Computed values

formula & space group & case & method & result & lab value \\
\hline
tolovkite (IrSbS) & P213 & - & r2SCAN, on the structure from r2SCAN, of the electrons alone, at long wavelengths & n (r²SCAN) 3.821; r2SCAN birefringence 0.000 & - \\
RhVO₄ (rhodium vanadate) & Pnc2 & pH: 7 & a Pourbaix diagram (r2SCAN, with tabulated energies of ions and oxides) & energy above the Pourbaix hull at pH = 7 and E = 1.23 V 0.11 eV per atom; mole fraction of constituent elements other than O and H leached or evolved as gas at 1.23 V, pH 7 50 %; volume ratio of oxygen-containing solid products to the parent phase at pH 7 and 1.23 V 0.5 & - \\
Pb₂MnWO₆ (lead manganese tungstate) & R3 & - & r2SCAN+U & V/N 13 Å^3/atom & - \\
Mn₂CoH₄Cl & I4mm & - & r2SCAN+rVV10 & ρ_calc 3.37 g/cm3; crystal binding energy relative to isolated atoms 3.03 eV per atom & - \\
KMg(CO₃)(HCO₃)·H₂O & P2₁ & - & PBE0 & V/N 12 Å^3/atom & - \\
LiCu2O2 & Pnma & - & r2SCAN meta-GGA & V/N 10 Å^3/atom & - \\
CaTaF₇ (calcium heptafluorotantalate) & Imm2 & - & HSE06 hybrid DFT & calculated lowest direct bandgap 7.78 eV; ρ_calc 4.16 g/cm3; formation energy with respect to competing phases -46 meV atom⁻¹ & - \\
CuAuI₂ & Cmme & - & r2SCAN+rVV10 & V/N 29 Å^3/atom & - \\
Gd₂PtSb₂ & P6₃mc & - & r2SCAN meta-GGA & bulk modulus B_0 81 GPa & - \\
Cd₄Br₃Cl₅ & R3m & - & HSEsol & V/N 28 Å^3/atom & - \\
Lu₂MgSnO₆ & R3 & - & r2SCANh & net magnetization 0.0 Bohr magnetons per atom & - \\
AlCl₃ (aluminum chloride) & P2₁/c & - & r2SCAN+D4 & ρ_calc 2.02 g/cm3; formation energy with respect to competing phases 62 meV atom⁻¹ & AlCl3 (D015, C2/m): density 2.44 g/cm³ \\